Computed values

Formula	Symmetry	Theory	Remark	Result	expt.
Rb13Ag2P5	Cmcm, no. 63	HSE	-	theoretical direct band gap 0.99 eV; theoretical band-gap energy (incl. SOC) 0.75 eV	-
AlCrV2O6	Ibca, no. 73	HSE	-	theoretical direct band gap 2.79 eV; formation energy ΔEcp relative to the most competing phases 33 meV per atom	-
BiCu2AsS4	Pmn21	HSE	-	theoretical direct band gap 1.19 eV	-
AlSn2NbO6	R3	r²SCANh	-	theoretical direct band gap 2.97 eV; theoretical band-gap energy (incl. SOC) 2.60 eV; calculated density 4.66 g/cm^3; formation energy ΔEcp relative to the most competing phases 58 meV per atom	-
Si3PH	P3m1, no. 156	HSE	-	theoretical direct band gap 2.26 eV	-
layered perovskite NaLaTiO4	-	HSE	-	theoretical direct band gap 4.37 eV; theoretical band-gap energy (incl. SOC) 4.25 eV	-
Li7AsO2	Fd-3m, no. 227	HSE	-	theoretical direct band gap 3.33 eV	-
SrGeF6	R-3	HSE	-	theoretical direct band gap 8.52 eV	-
Na4Ga3Ge3O12(OH)	R3c, no. 161	HSE	-	theoretical direct band gap 4.89 eV; theoretical band-gap energy (incl. SOC) 4.88 eV	-
ZnGaAlTeSe3	P1, no. 1	HSE	-	theoretical direct band gap 2.62 eV; theoretical band-gap energy (incl. SOC) 2.49 eV	-
titanium(IV) oxide	Cmce, no. 64	HSE	-	theoretical direct band gap 3.93 eV	TiO2 (anatase, I41/amd): smallest direct gap = 3.5 eV
Sr4W3O13	P-1, no. 2	HSE	-	theoretical direct band gap 4.16 eV; theoretical band-gap energy (incl. SOC) 4.13 eV; calculated density 5.89 g/cm^3; formation energy ΔEcp relative to the most competing phases 35 meV per atom	-
orthorhombic magnesium silicon nitride	-	r²SCAN	-	theoretical direct band gap 5.18 eV	MgSiN2 (Pna21): smallest direct gap = 6.35 eV (film, optical transmittance)
Ca2TiSiO6	P2_1/c, no. 14	HSE	-	theoretical direct band gap 4.44 eV	-
CsHfReN4	P-3	HSE	-	theoretical direct band gap 2.97 eV	-
K3LaF6	P2_1/c, no. 14	HSE	-	theoretical direct band gap 8.36 eV; theoretical band-gap energy (incl. SOC) 8.31 eV	-
Hf2B2O7	P-1, no. 2	HSE	-	theoretical direct band gap 5.96 eV	-
CsTiReN4	R-3m, no. 166	HSE	-	theoretical direct band gap 2.58 eV	-
Nd3MgAlS7	P6_3, no. 173	r²SCAN	4f levels left out	theoretical direct band gap 3.12 eV	-
hexagonal perovskite Ba5Ta4O15	-	r²SCAN	-	theoretical direct band gap 3.61 eV	-
CsTa2O5F	Pna2_1, no. 33	HSE	-	theoretical direct band gap 5.49 eV	-
CaCu2Te2	P-3m1, no. 164	HSE	-	theoretical direct band gap 2.23 eV; theoretical band-gap energy (incl. SOC) 1.61 eV	-
AgCd2InS4	P2/m, no. 10	HSE06+D3	-	theoretical direct band gap 1.20 eV; theoretical band-gap energy (incl. SOC) 1.19 eV; calculated density 5.16 g/cm^3; formation energy ΔEcp relative to the most competing phases 76 meV per atom	-
K(H2S)(SeH)	Cm, no. 8	HSE	-	theoretical direct band gap 4.24 eV; theoretical band-gap energy (incl. SOC) 4.14 eV; calculated density 1.90 g/cm^3; formation energy ΔEcp relative to the most competing phases 30 meV per atom	-